## LaGdCuTiO6 (P21)
hybrid DFT (HSE06) results
calculated Eg^dir: 3.40 eV
ρ: 6.92 g/cc
signed distance to the hull of all other phases (positive above): 49 meV per atom

## ZnSc8Hf6N15 (R3m)
DFT (r2SCAN) results
ρ: 8.20 g/cc
signed distance to the hull of all other phases (positive above): 25 meV per atom
cohesive energy: 6.80 eV atom⁻¹
D(EF): 0.16 per eV per atom

## CoRh3O6 (R3)
hybrid DFT (HSE06) results
calculated band gap: 2.5 eV

## Ag2CuO4 (P2_1)
Meep, on r2SCAN+U with the gap of HSE06 results
wire-grid polarisation extinction ratio for 365 nm light: 35.1 dB
WGP transmission T (λ = 365 nm): 63 %

## thorium(IV) nitride (I-43d)
hybrid DFT (HSE06) results
calculated band gap: 2.7 eV
expt.: Th3N4 (R-3m): band gap = 1.7 eV

## MnFeSi2 (Fm-3m), (211) surface
DFT (r2SCAN) results
electron work function: 4.6 eV

## NaAuGa2S4 (Cm)
r2SCANh results
calculated band gap: 3.3 eV

## La2GeP2O2 (P-4m2)
r2SCANh results
average volume per atom: 20 A^3/atom

## AcBiO4 (Cmc2_1)
hybrid DFT (HSE06) results
E_f: -2.0 eV atom⁻¹

## Hf4CN3 (Pm-3m), spin-orbit: if heavy
Ziman's formula (on r2SCAN's electron-phonon coupling, with PBEsol's spin-orbit correction) results
r2SCAN phonon-limited temperature coefficient of resistivity α at 300 K with any correction for spin-orbit coupling: 0.422 % per K

## Be6GeO8 (P-42m)
DFT (r2SCAN) results
shear modulus: 126 GPa
Young's modulus of elasticity: 310 GPa

## TiMo2 (P-3m1)
revTPSS results
average volume per atom: 15 A^3/atom